DFT results

* Mn7PdN2 [P4/mmm, tetragonal]: r²SCAN (remark: the magnetic order is undecided) site magnetic moment (max.) 4.26 μ_B, spontaneous magnetization 0.93 T, unsigned degree of spin polarisation at EF 40 %, min(E_non-FM) − EFM -147 meV per magnetic atom
* V2O3F3 [P1, triclinic]: r²SCAN site magnetic moment (max.) 0.44 μ_B, spontaneous magnetization 0.00 T, min(E_non-FM) − EFM -8 meV per magnetic atom
* LuFe2ScO6 [P3]: r²SCAN site magnetic moment (max.) 3.71 μ_B, spontaneous magnetization 0.00 T, min(E_non-FM) − EFM -239 meV per magnetic atom; vs observed: LuFe2ScO6 (alloy, P63cm): ordered moment 3.5 μB (for Fe, 5 K, neutron powder diffraction)
* La3ZnSi2 [Pnma, orthorhombic]: r²SCAN+rVV10 site magnetic moment (max.) 0.18 μ_B, spontaneous magnetization 0.07 T, unsigned degree of spin polarisation at EF 67 %
* Ti5MoZn4 [P4/mmm]: r²SCAN site magnetic moment (max.) 0.67 μ_B, spontaneous magnetization 0.00 T, unsigned degree of spin polarisation at EF 0.00 %, min(E_non-FM) − EFM -14 meV per magnetic atom
* Mn5Ge [Cmmm, orthorhombic]: r²SCAN (remark: the magnetic order is undecided) site magnetic moment (max.) 3.88 μ_B, spontaneous magnetization 0.00 T, unsigned degree of spin polarisation at EF 0.00 %
* NiVO4 [C2/m, monoclinic]: HSE (remark: the magnetic order is undecided) site magnetic moment (max.) 0.90 μ_B, spontaneous magnetization 0.18 T, min(E_non-FM) − EFM -1 meV per magnetic atom
* LiAg6F12 [R-3, rhombohedral]: r²SCAN (remark: the magnetic order is undecided) site magnetic moment (max.) 0.49 μ_B, spontaneous magnetization 0.22 T, unsigned degree of spin polarisation at EF 100 %, min(E_non-FM) − EFM 4 meV per magnetic atom
* MnPd4 [I4/m, tetragonal]: r²SCAN site magnetic moment (max.) 4.21 μ_B, spontaneous magnetization 0.00 T, unsigned degree of spin polarisation at EF 0.00 %, min(E_non-FM) − EFM -38 meV per magnetic atom
* LiNiCoF6 [P42nm, tetragonal]: r²SCAN+U site magnetic moment (max.) 3.13 μ_B, spontaneous magnetization 0.00 T, min(E_non-FM) − EFM -36 meV per magnetic atom
* MnGaSbO5 [Pbam, orthorhombic]: r²SCAN+U site magnetic moment (max.) 2.56 μ_B, spontaneous magnetization 0.00 T, min(E_non-FM) − EFM -6 meV per magnetic atom
* Na2MnCo2 [Immm, orthorhombic]: r²SCAN site magnetic moment (max.) 3.88 μ_B, spontaneous magnetization 0.00 T, unsigned degree of spin polarisation at EF 0.00 %, min(E_non-FM) − EFM -25 meV per magnetic atom
* Gd2GeO5 [P21/c, monoclinic]: r²SCAN (remark: the magnetic order is undecided) site magnetic moment (max.) 6.86 μ_B, spontaneous magnetization 0.00 T, min(E_non-FM) − EFM -2 meV per magnetic atom
* Sr2NiIrO6 [I4/m, tetragonal]: r²SCAN site magnetic moment (max.) 1.70 μ_B, spontaneous magnetization 0.00 T, min(E_non-FM) − EFM -9 meV per magnetic atom
* LaNi4Cu [P-6m2, hexagonal]: r²SCAN site magnetic moment (max.) 0.34 μ_B, spontaneous magnetization 0.14 T, unsigned degree of spin polarisation at EF 55 %, min(E_non-FM) − EFM 13 meV per magnetic atom
* L11 NiCu [R-3m]: revTPSS (remark: the magnetic order is undecided) site magnetic moment (max.) 0.21 μ_B, spontaneous magnetization 0.00 T, unsigned degree of spin polarisation at EF 0.00 %, min(E_non-FM) − EFM -1 meV per magnetic atom
* CrB-type YCo [Cmcm, orthorhombic]: r²SCAN site magnetic moment (max.) 1.48 μ_B, spontaneous magnetization 0.00 T, unsigned degree of spin polarisation at EF 0.00 %, min(E_non-FM) − EFM -65 meV per magnetic atom; vs observed: YCo (amorphous): saturation moment per atom 0.3 μB (film, 4.2 K)
* FeSeO4 [Cmcm, orthorhombic]: r²SCAN+U site magnetic moment (max.) 3.45 μ_B, spontaneous magnetization 0.00 T, min(E_non-FM) − EFM -11 meV per magnetic atom
* MnPt [P4/mmm]: r²SCAN site magnetic moment (max.) 4.05 μ_B, spontaneous magnetization 0.00 T, unsigned degree of spin polarisation at EF 0.00 %, min(E_non-FM) − EFM -182 meV per magnetic atom; vs observed: ordered moment 4.3 μB (for Mn, atomically ordered)
* MnFeGa [P4/mmm, tetragonal]: r²SCAN site magnetic moment (max.) 3.65 μ_B, spontaneous magnetization 0.99 T, unsigned degree of spin polarisation at EF 9 %, min(E_non-FM) − EFM -10 meV per magnetic atom
* Y3FeO6 [Cmc21]: r²SCAN+U site magnetic moment (max.) 3.73 μ_B, spontaneous magnetization 0.44 T, min(E_non-FM) − EFM 1 meV per magnetic atom
* Rb2RuO4 [Pnma]: r²SCAN site magnetic moment (max.) 0.79 μ_B, spontaneous magnetization 0.00 T, min(E_non-FM) − EFM -4 meV per magnetic atom
* K2NiF4-type Sr2RuO4: r²SCAN (remark: the magnetic order is undecided) site magnetic moment (max.) 1.09 μ_B, spontaneous magnetization 0.24 T, unsigned degree of spin polarisation at EF 99 %, min(E_non-FM) − EFM 2 meV per magnetic atom
* Mn3OF5 [C2/m, monoclinic]: r²SCAN site magnetic moment (max.) 4.21 μ_B, spontaneous magnetization 0.00 T, min(E_non-FM) − EFM -28 meV per magnetic atom